DFT results

PdAu [R-3m] by GGA-PBEsol → average volume per atom 15.7 Å3/atom
β-tin silicon [#141] by GGA-PBEsol → average volume per atom 15.0 Å3/atom [experiment: Si (Fd-3m): volume 20.02 Å³/atom (298 K, diffraction)]
TiTaAl6 [C2/m] by MACE-MPA-0 (machine-learned potential) → average volume per atom 15.4 Å3/atom
wurtzite cadmium sulphide by MACE-MPA-0 (machine-learned potential) → average volume per atom 26.3 Å3/atom [experiment: volume 25.12 Å³/atom (diffraction)]
AgCuI2 [#156] by r²SCAN → average volume per atom 31.1 Å3/atom
Pb3CdSe2Te2 [#12] by r²SCAN → average volume per atom 30.4 Å3/atom
B2NSb [#156] by PET-OMAD-S (machine-learned potential) → average volume per atom 11.7 Å3/atom
bcc molybdenum by PET-OMat-S (machine-learned potential) → average volume per atom 15.8 Å3/atom [experiment: volume 15.59 Å³/atom (diffraction)]
Ni3S2 [R32] by GGA-PBE → average volume per atom 13.6 Å3/atom [experiment: volume 13.60 Å³/atom (diffraction)]
K2SnTe3 [#64] by GGA-PBE → average volume per atom 37.8 Å3/atom [experiment: volume 36.01 Å³/atom (170 K, diffraction)]
Cs2TeBr3Cl3 [#42] by GGA-PBEsol → average volume per atom 33.8 Å3/atom
cubic sodium bismuthide by PET-MAD-S 1.6 (machine-learned potential) → average volume per atom 27.4 Å3/atom
Hf2GeSiO8 [#12] by DFT-LDA → average volume per atom 10.3 Å3/atom
ZnCd4S4Se [#8] by GGA-PBEsol → average volume per atom 24.2 Å3/atom
GeSiS2O2 [C2] by GGA-PBEsol → average volume per atom 19.1 Å3/atom
Si2GeC [#115] by DFT-LDA → average volume per atom 14.7 Å3/atom
GeSn2N4 [I-42d] by SevenNet-l3i5 (machine-learned potential) → average volume per atom 13.0 Å3/atom
HfSnS4 [C2/m] by PBE+D3(BJ) → average volume per atom 22.3 Å3/atom
Sc2TiSiO7 [#8] by rigid-ion Morse (force field) → average volume per atom 12.5 Å3/atom
TiMoSi4 [F222] by DFT-LDA → average volume per atom 13.3 Å3/atom
beta-tridymite silicon dioxide [#194] by rigid-ion Morse (force field) → average volume per atom 17.0 Å3/atom [experiment: volume 15.23 Å³/atom (diffraction)]
VTaC2 [#123] by GGA-PBEsol → average volume per atom 10.0 Å3/atom
CoMoS2Se2 [#8] by rev-vdW-DF2 → average volume per atom 18.1 Å3/atom
ZnCd4SSe2Te2 [#8] by Stillinger-Weber (force field) → average volume per atom 28.3 Å3/atom
Si8Ge3C [#6] by GFN1-xTB (tight binding) → average volume per atom 20.0 Å3/atom
SnGeO4 [Pmmm] by r²SCAN → average volume per atom 10.8 Å3/atom
InGaAlSbAs2 [#6] by PET-OMat-S+D3(BJ) (machine-learned potential) → average volume per atom 26.7 Å3/atom
MgGeBr6 [#146] by PBE+D3(BJ) → average volume per atom 28.3 Å3/atom
ZnCdAl4O8 [#216] by DFT-LDA → average volume per atom 9.8 Å3/atom
Ge4SOSeTe [#6] by r2SCAN+rVV10 → average volume per atom 22.6 Å3/atom
VNiSi [#216] by GGA-PBE → average volume per atom 13.7 Å3/atom
Ni3Sn2S2 [#166] by SevenNet-0 (machine-learned potential) → average volume per atom 16.7 Å3/atom [experiment: volume 16.25 Å³/atom (diffraction)]